Computed values

CrBaO4 (I41/a, #88), under 10 GPa; HSE; cell volume per atom: 14.0 A^3/atom [lab value: CrBaO4 (Pnma) at ambient pressure: volume = 15.38 Å³/atom (diffraction)]